ordered In0.5Ga0.5S0.5Se0.5 in P-6m2 | PBE+D3(BJ) | lowest optical phonon frequency at Γ (imaginary shown as negative): 15.67 cm-1
alpha-MnS in Fm-3m | DFT-PBE (remark: not the ground state) | bulk modulus B: 58 GPa [expt.: bulk modulus 72 GPa]
Ru2RhNiAl4 in R-3m, -3% uniaxial strain along [0001] | PET-OMat-S (machine-learned potential) | atomic volume: 13 Å³/atom
In4Te2SeS in P3m1 | PBE+D3(BJ) (remark: doubtful) | theoretical density: 5.424 g/cc
α-Sn in Fd-3m | DFT-r2SCAN | atomic volume: 35 Å³/atom [expt.: volume 34.19 Å³/atom (diffraction)]
AgBiO2 in R-3m | PET-OMat-S (machine-learned potential) | atomic volume: 19 Å³/atom
SnSi5 in P3m1, biaxial ε∥ = -1.2%, (0001) plane | GFN1-xTB (tight binding) | energy relative to the unstrained structure: 3.436 meV per atom | direction-averaged in-plane stress σip (positive for tension): -1.921 GPa
WHfN2 in P-6m2 | DFT-PBEsol | atomic volume: 11 Å³/atom
rock salt RbBr in Fm-3m, biaxial ε∥ = +1.5%, (110) plane | DFT-PBEsol (remark: without LO-TO splitting) | highest-frequency Γ mode without LO–TO splitting: 89 cm-1 [expt.: RbBr (Fm-3m): highest zone-centre phonon 88 cm⁻¹ (film, far-infrared transmission)]
Sn2Cu3Pd3 in R3m | r2SCAN+rVV10 (remark: doubtful: it includes the strain energy of another functional's geometry) | ΔHf: -0.2 eV/atom
ordered Mo0.25W0.75S2 in Imm2, biaxial ε∥ = +1.6%, (001) plane | GFN1-xTB (tight binding) | electron band mass: 0.78 m_0
Ga4Se3S in P3m1, +2% biaxial strain in the (0001) plane, other dimensions held | PBE+D3(BJ) | ⟨dNN⟩: 2.461 Å | shortest S nearest-neighbour distance: 2.418 Å | longest S–neighbour distance in the first coordination sphere: 2.418 Å
Sn2PbBaO6 in Amm2 | PET-OMAD-S+D3(BJ) (machine-learned potential) | atomic volume: 14 Å³/atom
Ti2Ni in Fm-3m | PET-OMat-S (machine-learned potential) | atomic volume: 17 Å³/atom [expt.: Ti2Ni (Fd-3m): volume 14.94 Å³/atom (diffraction)]
B2 AuTi in Pm-3m | DFT-PBEsol | density of states N(E) averaged over approximately EF ± 0.2 eV: 1.373 states/eV per atom | Fermi-surface average of vF: 2.749 10⁵ m/s | spin polarization near EF: 25.36 % | largest single-site spin moment (m_max): 0.481 Bohr magnetons [expt.: AuTi (orthorhombic Pmma): ordered moment 0.15 μB (for Ti, neutron diffraction)]
V3O4 in Fd-3m, on the lattice of Fe3O4 | DFT-PBE (remark: doubtful) | density of states N(E) averaged over approximately EF ± 0.4 eV: 0.768 states/eV per atom
ordered Hg0.5Cd0.5Te in R-3m | DFT-PBE | density of states N(E) averaged over approximately EF ± 0.2 eV: 0.518 states/eV per atom | Fermi-surface average of vF: 6.480 10⁵ m/s
ordered InGa0.5Al0.5O3 in R3, biaxial ε∥ = +4.5%, (10-10) plane | SevenNet-0+D3(BJ) (machine-learned potential) | energy relative to the unstrained structure: 34.58 meV per atom | direction-averaged in-plane stress σip (positive for tension): 10.47 GPa
ordered AgTa0.5Nb0.5O3 in R3 | HSE06@PBE | calculated minimum direct energy gap: 4.069 eV
CrPS4, 2D sheet, isotropic in-plane strain of -1% | DFT-PBEsol | VBM depth below vacuum: 5.6 eV
CuPt-ordered Ga0.5Al0.5As in R3m, -1.5% [0001] uniaxial strain | SevenNet-l3i5 (machine-learned potential) | energy relative to the unstrained structure: 1.572 meV per atom | longitudinal stress in uniaxial tension (+) or compression (−): -1.409 GPa
PtCoIrSi6 in P3m1, pressure: 4.5 GPa | DFT-PBEsol | density of states N(E) averaged over approximately EF ± 0.2 eV: 0.249 states/eV per atom
VNBr in Cmmm, pressure: 6 GPa | DFT-HSE06 | largest single-site spin moment (m_max): 1.209 Bohr magnetons
MnCoS in P4/nmm | BLYP | density of states N(E) averaged over approximately EF ± 0.4 eV: 0.709 states/eV per atom | spin polarization near EF: -12.79 % | largest single-site spin moment (m_max): 3.388 Bohr magnetons